Calculated properties

With HSE, we obtain for FeNNi2Pt (space group #123) (remark: not the ground state) a net magnetic moment of 0.36 μB/atom.

Calculations on AlAs2Bi3Ga4 (space group #44) (on the lattice of Ga4AlAs2Sb3) with HSE yield a density of states within about 0.2 eV of the Fermi level of 0.007 states/eV per atom.

Calculations on PbNb2O6 (lead metaniobate) (space group #12) (-1.5% biaxial strain in the (001) plane) with MACE-MPA-0 (machine-learned potential) yield a volume of 15.3 Å³/atom. In experiments on unstrained PbNb2O6 (R3m), the volume is 13.62 Å³/atom (diffraction).

Calculations on ordered In0.4Ga0.4Al0.2Sb (space group #119) with r²SCAN yield a formation energy of -0.23 eV/atom.

With r²SCAN, we obtain for AgPbS2SeY (space group #63) a formation energy of -1.19 eV/atom.

With MACE-MPA-0 (machine-learned potential), we obtain for BrCaCl5MgTl2 (space group #1) (remark: doubtful: the cells may differ in a second way, such as a distortion that only some of them made, so their differences needn't come from the stated change) a volume of 28.5 Å³/atom.

Calculations on AlB3N4 (space group #115) (-1.5% uniaxial strain along [110]) with PET-OMat-S (machine-learned potential) yield an energy relative to the unstrained cell of 2.443 meV/atom and a uniaxial stress, positive in tension of -7.125 GPa.

Calculations on CdSi (space group #62) (on the lattice of MgSi) with r²SCAN yield a mean distance to the nearest neighbour of 2.473 Å and a mean distance from the Cd site to its 6 nearest neighbours of 2.873 Å.

With r²SCAN, we obtain for LiO4ScZn2 (space group #121) (on the lattice of LiZn2AlO4) (remark: without LO-TO splitting) a highest zone-center phonon frequency of 648 cm-1.

With optB88-vdW, we obtain for LaOBr (lanthanum oxybromide) (space group #129) (at 1 GPa) a volume of 21.3 Å³/atom. Experimentally, LaOBr (P4/nmm) at ambient pressure has a volume of 21.31 Å³/atom (diffraction).

With PET-OMAD-S (machine-learned potential), we obtain for SrSe (space group P63/mmc) (remark: without LO-TO splitting) a highest zone-center phonon frequency of 180 cm-1.

With PET-OMat-S (machine-learned potential), we obtain for CuMoTi2 (space group #225) (remark: without LO-TO splitting) a highest zone-center phonon frequency of 236 cm-1.

Calculations on Ba2AlTaO6 (space group P4/mmm) with SCAN (remark: doubtful: it includes the strain energy of another functional's geometry) yield a formation energy of -3.31 eV/atom.

With GGA-PBEsol, we obtain for ordered Mg0.75Zn0.25O (space group #156) (remark: without LO-TO splitting) a highest zone-center phonon frequency of 639 cm-1.

With r²SCAN, we obtain for Al3Ge2La3Rh (space group #189) a density of states within about 0.2 eV of the Fermi level of 0.335 states/eV per atom.

With PET-MAD-S 1.6 (machine-learned potential), we obtain for NiSn (space group #194) (+0.75% uniaxial strain along [0001]) a volume of 17.0 Å³/atom. Experimentally, unstrained NiSn (P63/mmc) has a volume of 18.18 Å³/atom (diffraction).

With HSE, we obtain for ordered YHf0.25Zr0.75Sb (space group #12) a density of states within about 0.4 eV of the Fermi level of 0.770 states/eV per atom and an energy of mixing from YZrSb and YHfSb in the I4/mmm structure of -1.797 meV/atom.

Calculations on MoZn8 (space group #139) with GGA-PBEsol yield a bulk modulus of 119 GPa.

Calculations on Al7Ni (space group #12) with r²SCAN yield a phonon-limited resistivity at 300 K of 8.6 μΩ cm.

With r²SCAN, we obtain for BeCd2SeTe3Zn (space group #38) (remark: doubtful) a mean electronic relative permittivity of 7.252 and a long-wavelength refractive index (mean over directions) of 2.693.

With PET-MAD-S 1.6 (machine-learned potential), we obtain for BeLiSb (space group #129) a bulk modulus of 52 GPa.

Calculations on NbPtS2Se2 (space group P-3m1) with BEEF-vdW (remark: doubtful: it relaxed to a cell whose proportions differ from the given one's by over 8%) yield a volume of 23.2 Å³/atom.

Calculations on COZr2 (space group #160) with r²SCAN yield a volume of 12.8 Å³/atom.

Calculations on Ag2AuIn (space group #99) (on the lattice of AuInSn2) with DFT-LDA (remark: doubtful) yield a mean Fermi velocity of 7.646 10⁵ m/s.